Computed values

In experiments on CaO (Fm-3m), the thermal conductivity is 30 W/(m K) (300 K). Calculations on rock-salt CaO [Fm-3m] with GGA-PBEsol yield a lattice thermal conductivity at 300 K, averaged over x, y and z of 25.86 W/(m·K) and a mean κ_lat of the monoisotopic crystal at T = 300 K of 26.92 W/(m·K).

With PBE0, we obtain for trigonal ordered Zn0.5Hg0.5S [P3m1, trigonal] a computed band gap of 1.90 eV.

With rMS-RPBEl, we obtain for hexagonal ScBe5 [P6/mmm, hexagonal] a DOS within ~0.2 eV of EF of 0.274 states/eV per atom.

Calculations on Mg3Zn5S5Se3 [P3m1] with r²SCAN yield a lowest ω_opt(Γ) (< 0 if imaginary) of 29.11 cm⁻¹, a one-third of the trace of the high-frequency dielectric tensor of 5.074, a static refractive index n(0) averaged over directions of 2.252 and an optical anisotropy Δn (ne − no) of -0.053.

Calculations on tetragonal ZnRhPtTi [I-4m2, tetragonal] with MACE-MPA-0 (machine-learned potential) (remark: without LO-TO splitting) yield an ω_max(Γ) of 234 cm⁻¹.

With HSE, we obtain for trigonal Al2GaIn3N6 [P3m1, trigonal] (ε_biax = +2.4% in the (0001) plane) a computed min. direct gap of 1.669 eV, an E_strain of 14.72 meV per atom and a mean in-plane stress (negative in compression) of 7.271 GPa.

With LDA, we obtain for orthorhombic C3Si [Pmma, orthorhombic] a V/N of 7.8 A^3/atom.

With r²SCAN, we obtain for InSb-I (+2.4% [001] uniaxial strain, lateral dimensions fixed) a mean nearest-neighbour distance of 2.862 Å, a shortest bond length from In to its first coordination sphere of 2.862 Å and a distance from In to its farthest first-shell neighbor of 2.862 Å.

In the lab, unstrained BaSrMo2O8 (alloy, I41/a) shows a highest zone-centre phonon of 892 cm⁻¹ (FT-Raman). With GGA-PBEsol, we obtain for BaSrMo2O8 [Pm] (+1.6% biaxial strain in the (100) plane, other dimensions held) (remark: without LO-TO splitting) an ω_max(Γ) of 904 cm⁻¹.

Calculations on HfSn2Se6 [R-3] with rVV10 yield a lowest ω_opt(Γ) (< 0 if imaginary) of 16.76 cm⁻¹.

With HSE03, we obtain for trigonal AlYMgSi2 [P3m1, trigonal] a C33 of 130.3 GPa, a C44 of 57.48 GPa, a Voigt-Reuss-Hill Poisson ratio ν_VRH of 0.217, a speed of sound (longitudinal, polycrystalline) of 6.791 km s⁻¹, a transverse sound velocity vt of the polycrystalline aggregate of 4.083 km s⁻¹ and a Debye temperature from elastic constants of 485.7 K.

With GGA-PBEsol, we obtain for Cu2HgPbSSe3 [Cm] a Debye temperature from elastic constants of 186.1 K.

Calculations on SnTaNbO6 [Cm] (+1% biaxial strain in the (001) plane) with SevenNet-l3i5 (machine-learned potential) yield a lowest ω_opt(Γ) (< 0 if imaginary) of -81.67 cm⁻¹.

Calculations on monoclinic Al4NPAs2 [Pm, monoclinic] (same cell size and shape as Ga4NPAs2) with MACE-MPA-0 (machine-learned potential) yield a lowest ω_opt(Γ) (< 0 if imaginary) of 79.37 cm⁻¹.

Calculations on rhombohedral AlZnAsS [R3m, rhombohedral] with r²SCAN yield a V/N of 21.3 A^3/atom.

Calculations on B3As2Sb [I-4m2] (+4.5% shear strain between [001] and [110]) with PET-OMAD-S (machine-learned potential) yield a lattice thermal conductivity at 300 K, averaged over x, y and z of 202.2 W/(m·K), a κph(300 K) perpendicular to the c axis of 239.8 W/(m·K) and a mean κ_lat of the monoisotopic crystal at T = 300 K of 225.4 W/(m·K).

Calculations on NaLaOsH6 [F-43m] with r²SCAN (remark: without LO-TO splitting) yield an ω_max(Γ) of 1951 cm⁻¹.

With SevenNet-l3i5 (machine-learned potential), we obtain for tetragonal PtCo2Ti [P4/mmm, tetragonal] a modulus of rigidity (Hill average) of 71.49 GPa, an E_Hill of 192.0 GPa, a C11 of 296.8 GPa, a C12 of 165.7 GPa, a C13 of 166.2 GPa and a C33 of 249.5 GPa.

Calculations on Ga3In2P4Sb [Imm2] with r²SCAN yield a density ρ of 4.741 g cm⁻³, a mean nearest-neighbour distance of 2.465 Å, a lattice constant a of 4.054 Å, a unit-cell edge length b of 4.077 Å, a c of 29.01 Å and an average distance from the P site to its 4 nearest neighbors of 2.459 Å.

Calculations on monoclinic ordered YTa0.5Nb0.5O4 [C2, monoclinic] with HSE (remark: doubtful: it includes the strain energy of another functional's geometry) yield a mixing enthalpy with respect to C2/c YTaO4 and C2/c YNbO4 of 0.272 meV per atom.

With GGA-PBEsol, we obtain for ScGaN2 [P4mm] an enthalpy of formation of -1.07 eV atom⁻¹.

Calculations on tetragonal Pd2LaMgLi [I-4m2, tetragonal] (under uniaxial strain of +0.8% in the [100] direction) with r²SCAN (remark: without LO-TO splitting) yield an ω_max(Γ) of 378 cm⁻¹.

Calculations on cubic ordered LiMg0.5Cd0.5 [Fm-3m, cubic] with r²SCAN yield a DOS within ~0.2 eV of EF of 0.333 states/eV per atom, an avg. Fermi velocity vF of 10.47 10⁵ m/s, a polarization-averaged intraband plasma energy of 7.396 eV and a product of resistivity and electron mean free path, averaged over directions of 9.907 10⁻¹⁶ Ω m².

Calculations on monoclinic Cs2H2SeS [Pm, monoclinic] with r²SCAN yield a one-third of the trace of the high-frequency dielectric tensor of 2.765 and a static refractive index n(0) averaged over directions of 1.663.